First-principles data

We ran PET-MAD-S 1.6+D3(BJ) (machine-learned potential) on monoclinic Sr₂InTaN₄ (space group C2/m) and found that its lowest optical phonon at the zone centre (negative if imaginary) is -170.3 cm⁻¹.
We ran DFT-LDA on Pd2NiCd (space group Pmm2) (spins ferromagnetic) and found that its lattice constant a is 2.765 Å, its lattice constant b is 4.367 Å, its lattice constant c is 4.659 Å, its density is 11.33 g/cm³ and its mean distance to the nearest neighbour is 2.654 Å.
We ran MACE-MPA-0 (machine-learned potential) on rhombohedral AlB₄N₅ (space group R3m) and found that its volume is 6.8 Å³/atom.
We ran GGA-PBEsol on an ultrathin sheet of GaSbSeTe₂ and found that its density of states within about 0.2 eV of the Fermi level is 0.350 states/eV per atom.
We ran SevenNet-0 (machine-learned potential) on corundum-type In₂O₃ and found that its energy relative to the Pnma structure is -179.9 meV/atom.
When tetragonal HfO₂ (space group P4₂/nmc) is calculated with GGA-PBEsol, the bulk modulus is 207 GPa. Measurements on HfO2 (PbCl2 type, Pnma) find a bulk modulus of 340 GPa.
We ran PBE+U on trigonal LiFeGaF₆ (space group P321) and found that its largest spin moment on one atom is 3.790 μB.
We ran GFN1-xTB (tight binding) on triclinic HfW₃Se₈ (space group P1) and found that its bulk modulus is 42 GPa.
We ran HSE06@PBE on alpha-quartz GeO₂ (space group P3₁21) and found that its theoretical band gap is 5.05 eV. In the lab, it shows a band gap of 6.6 eV (hexagonal, quartz type).
We ran GGA-PBEsol on orthorhombic KYHf₂O₆ (space group Amm2) and found that its hole mass (harmonic mean over directions) is 1.618 m_e.
When TaSbO5 (space group P2/m) is calculated with GGA-PBEsol, the lowest optical phonon at the zone centre (negative if imaginary) is -91.20 cm⁻¹, the mean electronic relative permittivity is 4.905 and the long-wavelength refractive index (mean over directions) is 2.215.
When cinnabar-type HgSe (space group P3₂21) is calculated with PBE+D3(BJ), the volume is 25.8 Å³/atom. When HgSe (F-43m) is measured, the volume is 27.98 Å³/atom (diffraction).
When hexagonal Pd₂Si (space group P6̄2m) (+1.2% [11̄00] uniaxial strain) is calculated with GGA-PBEsol, the volume is 13.9 Å³/atom. When unstrained Pd2Si (P-62m) is measured, the volume is 13.94 Å³/atom (diffraction).
When tetragonal Ca₂ScTaO₆ (space group I4/m) is calculated with PET-OMat-S (machine-learned potential), the lowest optical phonon at the zone centre (negative if imaginary) is -148.1 cm⁻¹.
When Ge5S2Se3 (space group Immm) (at 2 GPa) is calculated with GGA-PBE, the volume is 21.2 Å³/atom.
When Ga-I (+3.6% (100) biaxial strain) is calculated with PBE+rVV10L, the theoretical band gap is 0.00 eV. Experiment gives unstrained Ga (Cmce) a band gap of 0 eV (a metal, no gap).
When orthorhombic Zr₃N₂O₃ (space group Cmcm) (-1% [001] uniaxial strain) is calculated with PBE0@PBE, the theoretical smallest direct gap is 5.259 eV.
When rhombohedral Hf₄ZrC₄O (space group R3m) (+1.6% [11̄00] uniaxial strain) is calculated with GGA-PBE, the volume is 12.7 Å³/atom.
When MnFeNi6 (space group P4/mmm) (+3.6% biaxial strain in the (110) plane) is calculated with GGA-PBEsol, the theoretical band gap is 0.00 eV.
We ran PET-OMat-S (machine-learned potential) on SnWO5 (space group I4mm) and found that its lowest optical phonon at the zone centre (negative if imaginary) is -149.0 cm⁻¹.
When trigonal Sr₃SiSe (space group P3m1) is calculated with vdW-DF-cx, the formation energy is -0.93 eV/atom.
When cubic Sr₆N₂BiAs (space group Fm3̄m) is calculated with PET-OMAD-S (machine-learned potential), the formation energy is -0.95 eV/atom.
When tetragonal WCrSe₆ (space group P4/mmm) is calculated with GGA-PBEsol (remark: doubtful), the magnetic moment is 0.22 μB/atom.
When monoclinic SnPtTe₄ (space group P2/m) (+1.2% [010] uniaxial strain) is calculated with GGA-PBEsol, the longest distance from Te to its first shell of neighbours is 2.992 Å and the mean transverse strain is -0.414 %.